Calculated properties

cadmium hafnate (space group C2/m)
functional: HSE06@PBE
calculated minimum direct band gap: 4.553 eV

FePt2Ni4 (space group R-3m), -1.6% biaxial strain in the (0001) plane
functional: PET-OMat-S (machine-learned potential)
total energy per atom referenced to zero strain: 10.48 meV/atom
mean in-plane stress (negative in compression): -8.660 GPa

CHf2O6 (space group C2)
functional: MACE-MPA-0+D3(BJ) (machine-learned potential)
remark: without LO-TO splitting
highest Γ-point phonon frequency: 960 cm^-1

ordered W0.5Mo0.5 (space group Ama2), biaxial ε_∥ = +2.4%, (010) plane
functional: EAM (force field)
volume per atom: 17.0 Å³/atom

NaMgHI2 (space group P2/m)
functional: PBEsol
remark: without LO-TO splitting
highest Γ-point phonon frequency: 1236 cm^-1

wurtzite CdO (space group P63mc)
functional: r²SCAN
volume per atom: 16.5 Å³/atom
lab value: CdO (Fm-3m): volume 12.94 Å³/atom (diffraction)

FeSi-type RuSi (space group P213)
functional: SevenNet-l3i5 (machine-learned potential)
K_0: 125 GPa

Hf5NbC4 (space group P-3m1)
functional: MACE-MPA-0 (machine-learned potential)
volume per atom: 15.0 Å³/atom

GeSiO4 (space group Cmmm)
functional: vdW-DF-cx
volume per atom: 8.8 Å³/atom

Si4Ge3Sn (space group P3m1)
functional: BLYP
E_form: 0.10 eV/atom

Lu2Ni12P7 (space group P-6), biaxial ε_∥ = +4.5%, (0001) plane
functional: PBEsol
electronic DOS in a window of about ±0.4 eV centered on the Fermi energy: 0.567 states/eV per atom
total energy per atom referenced to zero strain: 38.62 meV/atom
mean in-plane stress (negative in compression): 10.51 GPa

Ni3Cu5 (space group P2/m)
functional: SevenNet-0 (machine-learned potential)
lowest zone-centre optic mode frequency (negative when imaginary): 64.34 cm^-1

CdHg4S5 (space group I-4m2)
functional: Stillinger-Weber (force field)
remark: without LO-TO splitting
highest Γ-point phonon frequency: 365 cm^-1

W2NbCN2 (space group Pm)
functional: PET-MAD-S 1.6 (machine-learned potential)
lowest zone-centre optic mode frequency (negative when imaginary): 131.3 cm^-1

PdFePt2Ni4 (space group Pmmm)
functional: r²SCAN
remark: doubtful
volume per atom: 12.6 Å³/atom

lithium hexafluoroarsenate (space group R-3), shear strain of +1.12% between the [11-20] and [1-100] directions
functional: HSE06
calculated energy gap: 7.56 eV